Simulation summary

Ta2NbVC3 (space group R3m), at 10 GPa by PBE → average volume per atom 11.5 A^3/atom
ordered Cd0.25Zn0.75Te (space group #215) by SevenNet-l3i5 (machine-learned potential) → heat of formation -0.47 eV atom⁻¹
InGa4AlN6 (space group Cm) by PBEsol → computed E_gap 1.40 eV
Ta2ZrC3 (space group #164), +1.6% uniaxial strain along [0001] by r2SCAN+SOC → average volume per atom 11.8 A^3/atom
Ni3Pd3GeSi2 (space group #6) by PET-OMat-S (machine-learned potential) (remark: without LO-TO splitting) → top zone-centre optical mode 391 cm⁻¹
InBiSe3, 2D form, -0.8% biaxial strain in its plane by PBE+SOC (remark: doubtful) → ionization potential (IP) 6.05 eV
GaInSSe (space group #6), +1.5% uniaxial strain along [100] by r2SCAN+D4 → electron effective mass m* 0.14 m_0
Ga2InAs3 (space group #156) by PBEsol (remark: doubtful) → Voigt–Reuss–Hill shear modulus 31.69 GPa, Young's modulus E in the Hill approximation 81.39 GPa, elastic modulus C11 105.8 GPa, elastic modulus C12 46.69 GPa, elastic modulus C13 32.99 GPa, elastic modulus C33 128.9 GPa
chalcopyrite GaCuSe2 (space group #122), -1% uniaxial strain along [001] by PBEsol+D3(BJ) → computed E_gap 0.34 eV; vs experimental value: unstrained GaCuSe2 (I-42d): band gap 1.6 eV
Hg3CdS3Se (space group #38) by PET-MAD-S 1.6 (machine-learned potential) → Voigt–Reuss–Hill shear modulus 13.00 GPa, Young's modulus E in the Hill approximation 36.01 GPa, Hill-averaged Poisson ratio 0.386, longitudinal sound speed in the polycrystalline material 3.183 km/s, S-wave velocity of the polycrystalline material 1.374 km/s, θD from elastic constants 154.4 K
SnPbAs2 (space group #160) by PET-OMat-S+D3(BJ) (machine-learned potential) → average volume per atom 33.8 A^3/atom
alpha-Hf by PET-OMat-S (machine-learned potential) → elastic modulus C44 52.52 GPa, Hill-averaged Poisson ratio 0.267, longitudinal sound speed in the polycrystalline material 3.727 km/s, S-wave velocity of the polycrystalline material 2.102 km/s, θD from elastic constants 246.9 K; vs experimental value: C44 57.9 GPa (hcp, single crystal, 173 K, contains 4.1 mass% Zr), Poisson's ratio 0.3 (polycrystal, 97% Hf, 2.8% Zr), longitudinal speed of sound 3.86 km/s (ultrasonic), transverse speed of sound 2000 m/s (hcp), Debye temperature 256 K (hcp)
Hf3SrBa2O9 (space group #164) by SevenNet-l3i5 (machine-learned potential) → Voigt–Reuss–Hill shear modulus 97.06 GPa, Young's modulus E in the Hill approximation 242.2 GPa, elastic modulus C11 285.8 GPa, elastic modulus C12 92.19 GPa, elastic modulus C13 102.2 GPa, elastic modulus C33 274.0 GPa
NbZrHf4N6 (space group #156), +3% biaxial strain in the (0001) plane by r2SCAN → mean density of states in a window of roughly ±0.4 eV centred on EF 0.312 states/eV per atom, strain energy per atom 27.93 meV atom⁻¹, mean in-plane normal stress in the tension-positive convention 12.90 GPa
CdSiAs2 (space group #39), on the lattice of CdGeAs2 by r2SCAN → mean nearest-neighbour distance 2.438 angstrom, mean bond length between the Si site and its 4 nearest neighbours 2.428 angstrom
ordered AgCl0.25I0.75 (space group #156), +1% uniaxial strain along [11-20] by PBE+D3(BJ) → average volume per atom 29.4 A^3/atom
rocksalt InN (space group #225) by MACE-MPA-0 (machine-learned potential) → bulk elastic modulus 171 GPa; vs experimental value: bulk modulus 170 GPa (rocksalt)
wurtzite GaAs, +1.5% uniaxial strain along [0001] by bond-order (force field) → average volume per atom 22.9 A^3/atom; vs experimental value: unstrained GaAs (F-43m): volume 22.59 Å³/atom (diffraction)
Ru4NbTaTi2 (space group #123) by r2SCAN+rVV10 → computed E_gap 0.00 eV
Li4SiGeO6 (space group #8), +2.4% uniaxial strain along [001] by PBE+D3(BJ) → computed direct band gap 4.505 eV
4H-SiC, +1.2% biaxial strain in the (0001) plane by PBE0@PBE → computed direct band gap 5.087 eV; vs experimental value: unstrained SiC (cubic, F-43m): smallest direct gap 6.0 eV (300 K)
NbScO4 (space group #115), at 6 GPa by PET-OMat-S (machine-learned potential) (remark: without LO-TO splitting) → top zone-centre optical mode 654 cm⁻¹
ordered HgS0.25Te0.75 (space group #115) by r2SCAN (remark: doubtful: it includes the strain energy of another functional's geometry) → heat of formation -0.17 eV atom⁻¹
AlCuNi (space group #156) by EAM (force field) (remark: doubtful: it relaxed to a cell whose proportions differ from the given one's by over 8%) → elastic modulus C44 20.80 GPa, Hill-averaged Poisson ratio 0.336, longitudinal sound speed in the polycrystalline material 3.981 km/s, S-wave velocity of the polycrystalline material 1.978 km/s, θD from elastic constants 280.3 K
Ti3P2Te3 (space group #189) by r2SCAN (remark: doubtful: it includes the strain energy of another functional's geometry) → heat of formation -0.35 eV atom⁻¹
ordered Sn0.375Ge0.625 (space group #6), +0.5% biaxial strain in the (001) plane by PBEsol → mean density of states in a window of roughly ±0.2 eV centred on EF 0.122 states/eV per atom, strain energy per atom 0.360 meV atom⁻¹, mean in-plane normal stress in the tension-positive convention 0.538 GPa
Al2NdBO6 (space group #155) by MACE-MPA-0 (machine-learned potential) (remark: not the ground state) → elastic modulus C11 197.8 GPa, elastic modulus C12 252.2 GPa, elastic modulus C13 37.68 GPa, elastic modulus C33 266.9 GPa, elastic modulus C44 -17.47 GPa
diamond cubic Si (space group Fd-3m) by spline MEAM (force field) → Voigt–Reuss–Hill shear modulus 48.19 GPa, Young's modulus E in the Hill approximation 124.5 GPa, elastic modulus C11 141.5 GPa, elastic modulus C12 78.74 GPa, elastic modulus C44 64.27 GPa, Hill-averaged Poisson ratio 0.292; vs experimental value: shear modulus 67 GPa (polycrystal, 298 K), Young's modulus 169 GPa (single crystal, bulk crystal), C11 166 GPa (cubic, single crystal, 298 K), C12 64 GPa (single crystal, 300 K), C44 79.2 GPa (293 K), Poisson's ratio 0.27 (298 K)
S (space group #154) by r2SCAN (remark: doubtful: it relaxed to a cell whose proportions differ from the given one's by over 8%) → computed direct band gap 2.715 eV
PbRb2O2 (space group #19) by PBEsol → S-wave velocity of the polycrystalline material 1.493 km/s, θD from elastic constants 169.5 K
Ag4Te3 (space group #166) by PET-OMat-S (machine-learned potential) (remark: without LO-TO splitting) → top zone-centre optical mode 118 cm⁻¹
Pt2GeSi (space group Pmn21), +0.75% uniaxial strain along [010] by PET-OMat-S (machine-learned potential) → average volume per atom 16.1 A^3/atom